Simulation summary

Compound & Space group & System & experiment & Theory & Remark & Result \\
\hline
bismuth arsenide & R3m & neutral B_i, 32-atom host supercell & - & DFT (LDA) & - & calculated HOMO-LUMO gap 0.000 eV \\
β-zinc pyrovanadate & C2/m & - & volume 12.71 Å³/atom (diffraction) & SevenNet-0 (machine-learned potential) & - & volume per atom 12.7 Å³/atom \\
Ga2PdLi & Fm-3m & - & - & DFT-PBE & - & DOS within ~0.4 eV of EF 0.237 states/eV per atom \\
In2CN & R-3m & neutral V_N, 28 atoms per supercell, pure elements as reference & - & PBE+D3(BJ) & doubtful: it includes the strain energy of another functional's geometry & formation enthalpy -0.40 eV \\
NaBaBi & P-62m & (10-10) surface, 22.3 Å film & - & DFT-PBEsol & - & surface energy per unit area 0.56 J/m2 \\
CaMn2PAs & P3m1 & - & - & MACE-MPA-0 (machine-learned potential) & - & Hill shear modulus 36.65 GPa; VRH-averaged elastic modulus E 91.81 GPa; C11 95.97 GPa; C12 40.54 GPa; C13 36.84 GPa; C33 142.4 GPa \\
Au3La & - & (0001)-oriented film, ≈7 Å thick, La → Cd substitution at the outermost La sites & - & revPBE & - & DOS within ~0.2 eV of EF 0.290 states/eV per atom \\
InMo3Te3 & P63/m & (0001)-oriented surface, 9.2-Å-thick slab & - & DFT-PBE & - & electron affinity (EA) 4.31 eV \\
SnGeSi4 & Imm2 & - & - & PET-OMAD-S (machine-learned potential) & without LO-TO splitting & maximum zone-center phonon frequency (no LO-TO splitting) 457 cm⁻¹ \\
hexagonal silver oxide & P-3m1 & Pb_Ag, 1 out of 18 & - & DFT-r2SCAN & doubtful & energy of substitution -2.14 eV \\
NbTa2C3 & I4/mmm & (001)-oriented surface, 20.0-Å-thick slab & - & PET-OMAD-S (machine-learned potential) & - & surface energy per unit area 1.55 J/m2 \\
AlInO3 & R3c & Pb_In, 1 out of 8 & - & LAK & - & calculated HOMO-LUMO gap 0.506 eV \\
baddeleyite-type TaNO & - & (001)-oriented surface, 7.7-Å-thick slab & bulk TaNO (P21/c): band gap 2.5 eV & PBE0@PBE & - & calculated bandgap energy 3.84 eV \\
TaSi3C2Ge2 & Pm & B_C (4-fold site), 25% B doping & - & DFT-PBE & - & DOS within ~0.4 eV of EF 0.285 states/eV per atom \\
AgNaF2 & Pm & - & - & DFT (LDA) & - & calculated maximum gap around the Fermi energy 0.439 eV; calculated HOMO-LUMO gap 0.439 eV \\
gallium arsenide & R-3m & (0001)-oriented surface, 13.3-Å-thick slab & GaAs (F-43m): surface energy 0.76 J/m² (single crystal, (110) face, double cantilever beam) & PET-OMAD-S (machine-learned potential) & - & surface energy per unit area 0.94 J/m2 \\
Mo3WTa3 & R3m & neutral V_Ta (site 3 of 3), 28-atom host supercell & - & DFT-PBEsol & - & average nearest-neighbor outward relaxation at the defect site -0.023 Å; maximum atomic displacement in the host lattice 0.058 Å \\
InGaAlP3 & P3m1 & (11-20) surface, 7.9 Å film & - & DFT-r2SCAN & doubtful: it includes the strain energy of another functional's geometry & surface energy per unit area 0.81 J/m2 \\
fluorite-type strontium chloride & - & - & formation enthalpy -828.4 kJ/mol (298 K) & DFT (LDA) & doubtful: it includes the strain energy of another functional's geometry & heat of formation -2.73 eV/atom \\
Ga2ZrScGe2 & Amm2 & (010)-oriented surface, 5.8-Å-thick slab & - & DFT-r2SCAN & - & WF 3.83 eV \\
Pt & Fm-3m & - & a = 3.92 Å (fcc), density 21.45 g/cm³ (native platinum) & DFT-r2SCAN & - & a 3.940 Å; calculated density 21.18 g/cm3; average nearest-neighbor distance 2.786 Å; shortest interatomic contact 2.786 Å \\
yttrium niobate & P21 & neutral V_Nb, 24 atoms per supercell, pure elements as reference & - & DFT-PBEsol & - & formation enthalpy 14.83 eV \\
lanthanum oxyselenide & P-3m1 & S_Se, 1 out of 6 & - & HSE06@PBE & - & calculated maximum gap around the Fermi energy 3.559 eV; calculated HOMO-LUMO gap 3.559 eV \\
Sc2Ge2Te5 & P-3m1 & neutral Te-on-Ge antisite, 36-atom cell & - & rev-vdW-DF2 & - & average nearest-neighbor outward relaxation at the defect site 0.147 Å; maximum atomic displacement in the host lattice 0.167 Å \\